At the DFT-PBEsol level, ZnSnN2 (R3m) shows an average volume per atom of 13.5 Å³/atom.
According to DFT-PBEsol, Pb2ZrRuO6 (R3m) (external pressure of 8 GPa) has an average volume per atom of 12.6 Å³/atom.
In the lab, SnO2 (P42/mnm) shows a volume of 11.92 Å³/atom (diffraction). According to DFT (LDA), cubic fluorite SnO2 has an average volume per atom of 11.0 Å³/atom.
In experiments on NbCo2 (Fd-3m), the volume is 12.95 Å³/atom (diffraction). At the DFT (LDA) level, NbCo2 (Fd-3m) shows an average volume per atom of 12.0 Å³/atom.
In the lab, CsH2PO4 (P21/m) shows a volume of 14.67 Å³/atom (diffraction). At the DFT-PBEsol level, paraelectric CsH2PO4 shows an average volume per atom of 14.5 Å³/atom.
According to PET-MAD-S 1.6 (machine-learned potential), Ba2SrZr3O9 (Cmmm) (external pressure of 20 GPa) has an average volume per atom of 13.2 Å³/atom.
At the rev-vdW-DF2 level, Al3B3N5As (P3m1) shows an average volume per atom of 9.8 Å³/atom.
Measurements on unstrained SiO2 (Cc) find a volume of 14.65 Å³/atom (diffraction). At the DFT-r2SCAN level, SiO2 (Cc) (ε_[010] = -3.6%, uniaxial) shows an average volume per atom of 14.4 Å³/atom.
According to WC, NaAuO (P4/mmm) has an average volume per atom of 15.3 Å³/atom.
According to DFT-PBEsol, Cu6SnSi (Pmm2) (ε_[010] = -1.2%, uniaxial) has an average volume per atom of 12.7 Å³/atom.
In the lab, WP (Pnma) shows a volume of 14.39 Å³/atom (diffraction). According to rev-vdW-DF2, WP (P63mc) has an average volume per atom of 16.3 Å³/atom.
According to PET-OMat-S (machine-learned potential), Cs2AuInCl6 (Pmn2_1) (external pressure of 4 GPa) has an average volume per atom of 27.1 Å³/atom.
At the AM05 level, HfZrO4 (P-4m2) shows an average volume per atom of 11.0 Å³/atom.
According to DFT-PBEsol, Sr2GeMnO6 (P-3m1) (external pressure of 4.5 GPa) (remark: not the ground state) has an average volume per atom of 11.8 Å³/atom.
According to DFT-PBE, GeSiC2 (P6_3mc) has an average volume per atom of 11.4 Å³/atom.
At the PET-MAD-S 1.6 (machine-learned potential) level, MgZnO2 (Cm) (+3% uniaxial strain along [010]) shows an average volume per atom of 11.9 Å³/atom.
According to GFN1-xTB (tight binding), Al4NP2As (Amm2) (external pressure of 8 GPa) has an average volume per atom of 17.5 Å³/atom.
According to DFT-PBEsol, ilmenite-type MgSnO3 (R-3) (+0.75% uniaxial strain along [0001]) has an average volume per atom of 11.4 Å³/atom.
When Cu3AsS4 (Pmn21) is measured, the volume is 18.27 Å³/atom (diffraction). According to PET-MAD-S 1.6 (machine-learned potential), enargite (Cu3AsS4) has an average volume per atom of 18.1 Å³/atom.
According to DFT (LDA), PbSnAsF (Amm2) has an average volume per atom of 22.4 Å³/atom.
Experiment gives unstrained MgRh2O4 (Fd-3m) a volume of 11.08 Å³/atom (diffraction). According to DFT-PBEsol, spinel MgRh2O4 (Fd-3m) ((111)-plane biaxial strain: -1%) has an average volume per atom of 11.0 Å³/atom.
In experiments on Li2Se (Fm-3m), the volume is 18.05 Å³/atom (diffraction). At the DFT-PBEsol level, antifluorite Li2Se (Fm-3m) shows an average volume per atom of 17.5 Å³/atom.
According to MACE-MPA-0 (machine-learned potential), BAl2AsSb2 (Cm) has an average volume per atom of 23.5 Å³/atom.
At the MACE-MPA-0 (machine-learned potential) level, Fe3SnGe (R3m) ((0001)-plane biaxial strain: -2.25%) shows an average volume per atom of 14.5 Å³/atom.